rhombohedral AlSCl (space group R3m), -0.8% uniaxial strain parallel to [11-20] by HSE06+BSE → median energy of the optical transitions 7.742 eV
TeSe2 (space group P41212) by r²SCAN → onset of strong absorption (10 per μm) 1.278 eV, reflectance at 589 nm 53.26 %, refractive index at 589 nm 4.962, extinction coefficient at 589 nm 2.631, refractive index at 193 nm 1.203, extinction coefficient at 193 nm 1.085
trigonal AuIn2SnBi (space group P3m1) by AM05 → reflectance at 589 nm 79.93 %, refractive index at 589 nm 1.453, extinction coefficient at 589 nm 4.790, refractive index at 193 nm 0.540, extinction coefficient at 193 nm 1.778
TaTiPt10 (space group C2/m) by AM05 → density of states within about 0.4 eV of the Fermi level 0.788 states/eV per atom
NpH2 (space group Fm-3m), +0.8% biaxial strain in the (001) plane by PBEsol (remark: not the ground state; doubtful) → density of states within about 0.2 eV of the Fermi level 1.478 states/eV per atom
MnCo3 (space group P63/mmc), -2% biaxial strain in the (0001) plane by PBEsol → density of states within about 0.2 eV of the Fermi level 1.504 states/eV per atom, spin polarisation near the Fermi level 37.89 %, largest spin moment on one atom 0.537 μB, energy relative to the unstrained cell 15.83 meV/atom, mean in-plane stress, positive in tension -13.87 GPa [experimental value: unstrained Co0.75Mn0.25 (alloy, Fm-3m): ordered moment 0.6 μB (for Co, average moment)]
Al2Ti2O7 (space group C2/c), at 3 GPa by r²SCAN → lattice constant a 6.592 Å, lattice constant b 7.933 Å, lattice constant c 10.16 Å, density 3.442 g/cm³, mean distance to the nearest neighbour 1.779 Å, shortest distance from O to its first shell of neighbours 1.747 Å
orthorhombic FeRh6Pd (space group Pmm2) by optB88-vdW (remark: not the ground state) → density of states within about 0.2 eV of the Fermi level 1.532 states/eV per atom, spin polarisation near the Fermi level 8.98 %, largest spin moment on one atom 2.879 μB
WC-type VC by TASK → net magnetic moment 0.44 μB per atom
orthorhombic Al2TaN3O (space group Immm) by HSE06 → volume 11.9 Å³ per atom
tetragonal HfMo4N4 (space group I4/m) by OFR2 → density of states within about 0.2 eV of the Fermi level 0.455 states/eV per atom
orthorhombic HfGa2 (space group Cmcm) by v2-sregTM → calculated band gap 0.00 eV
SbSO (space group I4/mmm), on the lattice of SbSeO by optB86b-vdW → calculated smallest direct gap 0.490 eV
tetragonal LaFeSi3 (space group I4mm), -3% uniaxial strain parallel to [110] by r²SCAN → volume 16.6 Å³ per atom
rhombohedral Ti3NiTe6 (space group R-3) by LDA → density of states within about 0.2 eV of the Fermi level 0.573 states/eV per atom
C6H22Br4N2Sn (space group P-1), at 2 GPa by rVV10 → hole mass (harmonic mean over directions) 1.916 m_e
orthorhombic C4H6N2Se2Ge (space group Pmmn) by optPBE-vdW → calculated smallest direct gap 3.208 eV
tetragonal InGa2 (space group I4/mmm), +1% uniaxial strain parallel to [100] by PET-MAD-S 1.6 (machine-learned potential) → volume 20.7 Å³ per atom
triclinic IBr3 (space group P-1), at 3 GPa by HSE06+D3 → calculated band gap 1.85 eV
cubic Pd2MnGa (space group Fm-3m), at 10 GPa by optB86b-vdW → volume 13.7 Å³ per atom
AgNCO (space group R3m), on the lattice of NaNCO by PBEsol → lowest optical phonon at the zone centre (negative if imaginary) 56.12 cm⁻¹, mean electronic relative permittivity 3.616, long-wavelength refractive index (mean over directions) 1.902
3R-MoSe2 (space group R3m) by GFN1-xTB (tight binding) (remark: doubtful: it relaxed to a cell whose proportions differ from the given one's by over 8%) → hole mass (harmonic mean over directions) 1.317 m_e [experimental value: MoSe2 (phase not stated): hole mass 0.67 m_e (monolayer, spin-resolved, lighter of two spin-split valence bands)]
tetragonal Cu2In2O2SSe (space group P4mm) by LDA → density of states within about 0.2 eV of the Fermi level 0.241 states/eV per atom
hexagonal NbMnGa (space group P63/mmc) by PBEsol → Poisson's ratio (Hill average) 0.303, longitudinal speed of sound in a polycrystal 5.422 km/s, transverse speed of sound in a polycrystal 2.885 km/s, elastic Debye temperature 394.4 K
trigonal CaZrSO6 (space group P312) by r²SCAN → mean electron effective mass 0.60 electron masses
orthorhombic Sr2Fe3O5 (space group Cmmm) by r²SCAN → calculated band gap 0.00 eV
orthorhombic MgHfTiO5 (space group Cmc21) by DD-RSH-CAM → calculated band gap 6.54 eV
Zr5Se6Te4 (space group P-3m1), -0.5% biaxial strain in the (0001) plane by r2SCAN+rVV10 → lattice constant a 3.839 Å, lattice constant c 32.32 Å, density 5.798 g/cm³, mean distance to the nearest neighbour 2.758 Å, shortest distance from Se to its first shell of neighbours 2.674 Å, longest distance from Se to its first shell of neighbours 2.705 Å
rhombohedral ordered In0.6Al0.4P0.8Sb0.2 (space group R3m) by mTASK → calculated band gap 1.61 eV
TaNbRe4Mo2 (space group P-4m2) by OFR2 (remark: doubtful: it includes the strain energy of another functional's geometry) → formation energy -0.07 eV per atom
tetragonal Ru8Cu (space group I4/mmm) by HSE06 → calculated band gap 0.00 eV
Cu4Si2SeSTe4 (space group Cm) by PET-OMAD-S (machine-learned potential) (remark: without LO-TO splitting) → highest zone-center phonon frequency 349 cm⁻¹